First-principles data

HSE06 predicts that MgNiTi2O6 in R3 (+1% biaxial strain in the (0001) plane) has a computed VBM–CBM gap of 4.4 eV. PBE predicts that TiZr2Pb3O9 in Amm2 (-1% (001) biaxial strain) has a computed minimum direct band gap of 2.874 eV. PBE predicts that GaInZn4O7 in P63/mmc (+1.2% (0001) biaxial strain) has a lattice constant a of 3.370 Å, a cell parameter along the c axis of 33.03 Å, a density of 5.705 g/cm^3, an average distance from each atom to its closest neighbor of 2.003 Å, a minimum first-shell coordination distance d_min of Zn of 1.987 Å and a distance from zinc to the furthest atom in its first coordination sphere of 2.038 Å. In experiments on unstrained GaInZn4O7 (P63/mmc), a = 3.285, c = 32.906 Å (single crystal, single-crystal XRD). PBEsol predicts that VZrSr2S6 in P-3m1 (pressure: 4.5 GPa) has a lattice constant a of 6.393 Å, a cell parameter along the c axis of 5.633 Å, a density of 4.245 g/cm^3, an average distance from each atom to its closest neighbor of 2.519 Å and an average of the 6 shortest interatomic distances from the V site of 2.352 Å. LDA predicts that ordered W0.5Mo0.5SeTe in P3m1 (+1.5% strain along the [11-20] axis, no transverse cell relaxation) has a computed minimum direct band gap of 1.080 eV. PBEsol gives Ni3PdSi4 in Pm a ΔEf of -0.6 eV/atom. GFN1-xTB (tight binding) predicts that a sheet of WMo3S8 (+1.5% uniaxial strain along a shortest lattice vector) has a computed VBM–CBM gap of 1.3 eV. PBE predicts that Sn2AuPd in P-3m1 (+1.5% strain along the [0001] axis, no transverse cell relaxation) has an average DOS within approximately ±0.2 eV of the Fermi level of 0.384 states/eV per atom, a Fermi velocity averaged over the Fermi surface of 8.783 10⁵ m/s, a strain energy of 2.230 meV/atom and a uniaxial normal stress (compression negative) of 1.886 GPa. PBEsol+SOC predicts that an ultrathin sheet of WSSe (+0.8% in-plane biaxial strain) (remark: doubtful) has a conduction band minimum below the vacuum level of 3.5 eV. vdW-DF2 predicts that fluorite-type CoSi2 (-1.6% (001) biaxial strain) has a frequency of the lowest Γ-point optical mode (negative values denote imaginary frequencies) of 268.0 1/cm. HSE06@PBE gives Sn3N4 in I-43d a computed minimum direct band gap of 1.036 eV. Experimentally, Sn3N4 (Fd-3m) has a band gap of 1.6 eV (powder, soft X-ray absorption and emission spectroscopy). r2SCANh predicts that rock salt ScN (+3.6% (001) biaxial strain) has a computed minimum direct band gap of 2.004 eV. When unstrained ScN (rock-salt, Fm-3m) is measured, the smallest direct gap is 2.1 eV.